Volume: theory against experiment

FeNbO4 (C2/m)
- calculated, PBE: 13 Å³/atom
- calculated, HSE06: 12.67 Å³/atom
- calculated, r²SCAN: 12.73 Å³/atom
- calculated, r2SCAN+U+rVV10: 12.72 Å³/atom
- calculated, r2SCAN+U: 12.81 Å³/atom
- calculated, r2SCAN+rVV10: 12.65 Å³/atom
- expt.: 12.11 Å³/atom (diffraction)

Yb5Fe4Al17Si6 (P4/mmm)
- calculated, r²SCAN: 16.22 Å³/atom
- expt.: 16.50 Å³/atom (296 K, diffraction)

rock-salt NdTe
- calculated, PBEsol: 30.75 Å³/atom
- calculated, PBE: 33.46 Å³/atom
- calculated, r²SCAN: 32.2 Å³/atom
- calculated, PBE+U: 32.31 Å³/atom
- calculated, r2SCAN+rVV10: 31.69 Å³/atom
- calculated, MACE-MPA-0 (machine-learned potential): 32.12 Å³/atom
- calculated, PET-OMat-S (machine-learned potential): 32.19 Å³/atom
- expt.: 31.26 Å³/atom (diffraction)
- expt.: 30.69 Å³/atom (diffraction)

C14H18 (P21/c)
- calculated, r2SCAN+rVV10: 8.02 Å³/atom
- expt.: 8.65 Å³/atom (diffraction)

CsBF4 (Pnma)
- calculated, r2SCAN0: 17.58 Å³/atom
- calculated, r2SCAN+rVV10: 16.89 Å³/atom
- calculated, PET-MAD-S 1.6+D3(BJ) (machine-learned potential): 17.28 Å³/atom
- calculated, HSE06: 18.71 Å³/atom
- calculated, PBEsol: 17.8 Å³/atom
- calculated, r²SCAN: 17.69 Å³/atom
- expt.: 18.12 Å³/atom (diffraction)

Ag2UW2O10 (Pnma)
- calculated, r²SCAN: 13.48 Å³/atom
- expt.: 13.56 Å³/atom (diffraction)

FeOCl-type TiOCl (Pmmn)
- calculated, HSE06: 19.25 Å³/atom
- calculated, PBE: 18.81 Å³/atom
- expt.: 17.14 Å³/atom (diffraction)
- expt.: 17.06 Å³/atom (diffraction)

Na2SrV4O12 (P4/nbm)
- calculated, PET-OMAD-S+D3(BJ) (machine-learned potential): 14.02 Å³/atom
- calculated, MACE-MPA-0 (machine-learned potential): 15.67 Å³/atom
- calculated, r²SCAN: 14.58 Å³/atom
- calculated, HSE06: 14.9 Å³/atom
- calculated, PBEsol: 14.63 Å³/atom
- calculated, PBE: 15.42 Å³/atom
- expt.: 14.77 Å³/atom (diffraction)